According to revPBE, spinel cadmium chromite has a spin moment of Cr of 2.42 μB. At the DFT (PBE) level, Cr3B4 in Immm shows a spin moment of Cr of 0.00 μB. According to DFT-LDA, spinel CdCr2Se4 in Fd-3m has a spin moment of Cr of 2.73 μB. In the lab, ZnCr2Se4 (Fd-3m) shows an ordered moment of 3.04 μB (for Cr, 1.5 K, powder neutron diffraction). At the r²SCAN+D4 level, ZnCr2Se4 in Fd-3m shows a spin moment of Cr of 2.90 μB. At the OFR2 level, trichromium silicide in Pm-3n shows a spin moment of Cr of 0.00 μB. At the DFT (PBE) level, spinel ZnCr2S4 in Fd-3m shows a spin moment of Cr of 2.61 μB. According to vdW-DF3-opt2, zircon-type yttrium chromate(V) has a spin moment of Cr of 0.74 μB. According to BEEF-vdW, hexagonal chromium monohydride has a spin moment of Cr of 0.00 μB. According to vdW-DF2, Ca3Cr2Si3O12 in Ia-3d has a spin moment of Cr of 2.43 μB. At the r2SCAN meta-GGA level, spinel zinc chromite shows a spin moment of Cr of 2.40 μB. When CdCr2S4 (Fd-3m) is measured, the ordered moment is 3 μB (normal cubic spinel, single crystal, for Cr, 2 K, SQUID magnetometry). At the BLYP level, spinel cadmium chromium sulfide in Fd-3m shows a spin moment of Cr of 2.77 μB. Experiment gives CrCl3 (vacancy-ordered CdCl2 type) an ordered moment of 3 μB (for Cr). According to r²SCAN+D3, monoclinic chromium(III) chloride (remark: D3 may have made this false) has a spin moment of Cr of 2.70 μB.